DFT results

HSE predicts that C19H16O2 (space group P-1, no. 2) has a calculated smallest direct gap of 3.98 eV and a calculated band gap including spin-orbit coupling of 3.93 eV.
HSE predicts that KCr2O4 (space group P2/m, no. 10) has a calculated smallest direct gap of 0.66 eV.
Experiment gives Ag3SbS3 (pyrargyrite, R3c) a band gap of 1.8 eV. HSE gives pyrostilpnite Ag3SbS3 a calculated smallest direct gap of 2.34 eV, a calculated band gap including spin-orbit coupling of 2.28 eV and a calculated SOC-corrected minimum direct gap of 2.32 eV.
Experimentally, CuIn5Te8 (alloy, I-42m) has a band gap of 0.94 eV (UV-vis absorption). r2SCAN+rVV10 predicts that CuIn5Te8 (space group P-42m, no. 111) has a calculated smallest direct gap of 0.67 eV and a calculated band gap including spin-orbit coupling of 0.50 eV.
HSE gives KCaBiBr6 (space group P-31c, no. 163) a calculated smallest direct gap of 4.67 eV, a calculated band gap including spin-orbit coupling of 3.43 eV and a calculated SOC-corrected minimum direct gap of 3.45 eV.
HSE gives Cr3(PO4)2 (space group P21/c) a calculated smallest direct gap of 4.02 eV.
HSE predicts that CoF2 (space group Pbcn, no. 60) has a calculated smallest direct gap of 5.10 eV.
HSE gives C12H18N2Zn (space group P-1, no. 2) a calculated smallest direct gap of 3.41 eV and a calculated band gap including spin-orbit coupling of 3.39 eV.
HSE predicts that Rb2VBr4Cl2 (space group I4/mmm) has a calculated smallest direct gap of 1.75 eV.
HSE predicts that RbLiZn2O3 (space group P42/mnm, no. 136) has a calculated smallest direct gap of 3.65 eV and a calculated band gap including spin-orbit coupling of 3.65 eV.
HSE gives K2Cu2MnCl6 (space group C2/m, no. 12) a calculated smallest direct gap of 3.63 eV.
r2SCAN+rVV10 predicts that CsLiThS3 (space group Cmcm, no. 63) has a calculated smallest direct gap of 3.23 eV and a calculated band gap including spin-orbit coupling of 3.20 eV.
HSE gives BaCr(AsO4)2 (space group C2/m, no. 12) a calculated smallest direct gap of 2.42 eV.
HSE gives SrPrCuTe3 (space group Cmcm) (remark: 4f levels left out) a calculated smallest direct gap of 1.45 eV, a calculated band gap including spin-orbit coupling of 0.92 eV and a calculated SOC-corrected minimum direct gap of 1.29 eV.
HSE predicts that C6H15SSb (space group P31c) has a calculated smallest direct gap of 4.98 eV, a calculated band gap including spin-orbit coupling of 4.92 eV and a calculated SOC-corrected minimum direct gap of 4.96 eV.
HSE gives Cs3Ca2Br3Cl4 (space group Immm, no. 71) a calculated smallest direct gap of 6.10 eV and a calculated band gap including spin-orbit coupling of 5.84 eV.
HSE predicts that C18H14Cl2N2Pd (space group C2/c, no. 15) has a calculated smallest direct gap of 3.65 eV and a calculated band gap including spin-orbit coupling of 3.55 eV.
HSE gives Tl2CuUBr8 (space group P2/m, no. 10) a calculated smallest direct gap of 1.33 eV.
HSE predicts that KTlMo2O8 (space group P-3m1, no. 164) has a calculated smallest direct gap of 4.69 eV, a calculated band gap including spin-orbit coupling of 4.71 eV and a calculated SOC-corrected minimum direct gap of 4.71 eV.
HSE predicts that RaFe2AmO5 (space group P4/nmm, no. 129) has a calculated smallest direct gap of 2.32 eV.
HSE gives AgRuCl6 (space group R-3) a calculated smallest direct gap of 1.04 eV.
HSE gives Rb4AuH3 (space group Pmmm, no. 47) a calculated smallest direct gap of 2.76 eV, a calculated band gap including spin-orbit coupling of 2.67 eV and a calculated SOC-corrected minimum direct gap of 2.67 eV.
HSE predicts that MnCmGeO5 (space group P-1, no. 2) has a calculated smallest direct gap of 3.04 eV and a calculated band gap including spin-orbit coupling of 2.83 eV.
HSE predicts that ZrVO2Cl2 (space group Pmm2, no. 25) has a calculated smallest direct gap of 2.15 eV.